- Ni5V2O12 (space group P-1): r2SCAN+rVV10 largest local moment 1.61 μB, net magnetization 0.00 T, energy change from FM to the most stable non-FM ordering -17 meV per magnetic atom
- HgCs2GeTe4 (space group I-42m): HSE06 calculated direct gap Eg^dir 1.61 eV
- HfLuO3F (space group P21): HSE06 heat of formation -3.76 eV atom⁻¹
- SbAsSe3 (space group R3m): r2SCAN+rVV10 heat of formation -0.17 eV atom⁻¹
- FeBe3 (space group I4/mmm): r²SCAN mass per unit volume 4.05 g/cm³, formation energy ΔEcp relative to the most competing phases 24 meV atom⁻¹, atomisation energy per atom 4.17 eV atom⁻¹, electronic density of states at the Fermi level N(EF) 0.17 per eV per atom
- Tl2TeCl6 (space group P21/c): HSE06 calculated direct gap Eg^dir 3.46 eV
- MgIr2Ga4 (space group P4/mmm): r²SCAN bulk modulus K 146 GPa
- FeAgSr2O5 (space group Ima2): r2SCAN+U heat of formation -1.96 eV atom⁻¹
- MnF3 (manganese trifluoride) (space group C2/c): r2SCAN+U largest local moment 3.30 μB, energy change from FM to the most stable non-FM ordering 8.1 meV per magnetic atom; vs measured: ordered moment = 4 μB (monoclinic, for Mn, 4.2 K)
- TiCu2Cl6 (space group R-3): DD-r2SCANH with spin-orbit coupling calculated VBM–CBM gap 1.78 eV
- TlOCl (thallium(III) oxychloride) (space group Pmmn): r²SCAN electronic dielectric permittivity εel (r2SCAN meta-GGA) 4.72
- Hg2OI (space group C2/c): HSE06 calculated VBM–CBM gap 1.60 eV
- Ag3PO4 (silver(I) phosphate) (space group C2): r²SCAN calculated direct gap Eg^dir 1.35 eV
- CuBiSe2 (space group R-3m): HSE06 calculated VBM–CBM gap 0.54 eV
- RbNbBr3 (space group P63/mmc): r²SCAN magnetic moment per atom 0.00 μ_B/atom
- CePO4 (cerium orthophosphate) (space group P6222): r2SCAN+U heat of formation -3.34 eV atom⁻¹; vs measured: CePO4 (P21/c): formation enthalpy = -1964 kJ/mol (powder, 298 K, oxide melt solution calorimetry)